We ran DFT (r2SCAN) on the (100) surface of yttrium scandium nitride YSc2N3 (Cmcm, No. 63) (11.4 Å thick) and found that its ionization potential is 3.52 eV.

When Rh at the Ti position (RhTi) in titanium dioxide-II (Pbcn, No. 60) (site fraction 1/8) is calculated with r²SCAN+D3(BJ)-ATM, the ΔE_sub is 7.94 eV.

When a neutral Ga interstitial in Ga2SSe2 (I41md) (50-atom cell, from the pure elements) is calculated with DFT (LDA) (remark: doubtful: it includes the strain energy of another functional's geometry), the ΔE_f is 1.16 eV.

Measurements on ZnO2 (Pa-3) find a band gap of 4.6 eV (nanostructure, optical absorption). We ran hybrid DFT (HSE06) on zinc peroxide (Pa-3, No. 205) and found that its theoretical E_g is 4.46 eV.

We ran r²SCAN+rVV10 on Ba3 Ir3 Ni1 Ru2 Sb6 (F222, No. 22) (remark: doubtful: it includes the strain energy of another functional's geometry) and found that its formation energy is -0.53 eV/atom.

We ran DFT (r2SCAN) on Cu12Al3Sn (P-6m2) and found that its theoretical E_g is 0.00 eV.

We ran DFT-PBEsol on intermetallic LaFeSn3 (I4mm, No. 107) and found that its lowest zone-center optical phonon frequency (negative if imaginary) is 77.69 cm-1.

When Y at the Hf position (YHf) in hafnium chromium silicide Hf2Cr3Si (P6_3/mmc, No. 194) (8.33% Y substitution) is calculated with MN12-SX, the N(E) within ~0.4 eV of E_F is 0.631 states/eV per atom.

When Tl substituting for Pb in a sheet of PbZnSeTe (1 in 9) is calculated with hybrid DFT (HSE06) (remark: doubtful), the net spin magnetization integrated over the cell is 1 μB.

We ran BEEF-vdW on the (010) surface of nickel silver selenide NiAgSe3 (C2/m, No. 12) (5.8 Å thick) (remark: doubtful: it includes the strain energy of another functional's geometry) and found that its surface energy σ is 0.50 J m⁻².

We ran r²SCAN+SOC on intermetallic Ta8Sn (I4/mmm, No. 139) (remark: doubtful: it includes the strain energy of another functional's geometry) and found that its formation energy is -0.01 eV/atom.

We ran DFT (r2SCAN) on HfZn3Al3 (R-3m) and found that its compression modulus is 89 GPa.

When a freestanding sheet of Br1 I2 La1 (Cmcm, No. 63) (1 monolayer) is calculated with DFT (LDA), the theoretical minimum direct band gap is 2.382 eV.

We ran EAM (force field) on intermetallic Ta8Pt (I4/mmm, No. 139) and found that its C44 is 81.64 GPa, its VRH Poisson's ratio is 0.350, its longitudinal sound velocity v_l (polycrystalline) is 4.035 km/s, its transverse wave speed c_T in a polycrystalline solid is 1.938 km/s and its Debye temperature Θ_D from the average sound velocity is 248.0 K.

When Ti substituting for Hf in HfRhCuZn (F-43m) (1 in 8) is calculated with BEEF-vdW, the N(E) within ~0.4 eV of E_F is 0.660 states/eV per atom.

We ran TASK on a neutral Pt monovacancy (v_Pt) (site 1 of 5) in intermetallic VMoPt14 (P4/mmm, No. 123) (32-site supercell) (remark: doubtful) and found that its net spin magnetization integrated over the cell is 0.532 μB.

When a neutral Mo vacancy (site 1 of 2) in TaNbMo4P6 (P-6m2) (48-atom cell) is calculated with DFT (r2SCAN), the average outward breathing displacement of the defect's nearest neighbours is -0.062 Å and the largest displacement of a host atom is 0.075 Å.

We ran r²SCAN+SOC on a neutral Cu antisite on the Pd site (CuPd) (site 2 of 7) in intermetallic Pd14CuBi (Amm2, No. 38) (32-site supercell) and found that its N(E) within ~0.4 eV of E_F is 1.195 states/eV per atom.

When a sheet of PdSnSe4 (P2/m) (3 layers) is calculated with HSE06+D3(BJ), the electron affinity (EA) is 5.13 eV.

We ran hybrid DFT (HSE06) on the (010) surface of TiNb2Mo3 (Cmm2) (11.3 Å film) and found that its N(E) within ~0.2 eV of E_F is 0.887 states/eV per atom.

When a neutral La antisite on the Ag site (LaAg) (6-fold site) in lanthanum silver antimonide LaAg3Sb2 (P-3m1, No. 164) (36-site supercell) is calculated with AM05 (remark: doubtful), the net spin magnetization integrated over the cell is 0.014 μB and the largest on-site spin moment is 0.001 μB.

As measured, NiTa2O6 (P42/mnm) has an ordered moment of 1.93 μB (tri-rutile, for Ni, 2 K, neutron powder diffraction). When nickel tantalate (P4_2/mnm, No. 136) is calculated with DFT (r2SCAN), the largest on-site spin moment is 1.677 μB.

When the (11-20) surface of magnesium silver germanide Mg4Ag3Ge (R-3m, No. 166) (11.6 Å thick) is calculated with HSE12s, the N(E) within ~0.2 eV of E_F is 0.310 states/eV per atom.

We ran r²SCAN+SOC on a neutral Pd monovacancy (VPd) (site 4 of 6) in intermetallic Pd15AgSn4 (P4/mmm, No. 123) (40-site supercell) and found that its N(E) within ~0.4 eV of E_F is 0.603 states/eV per atom.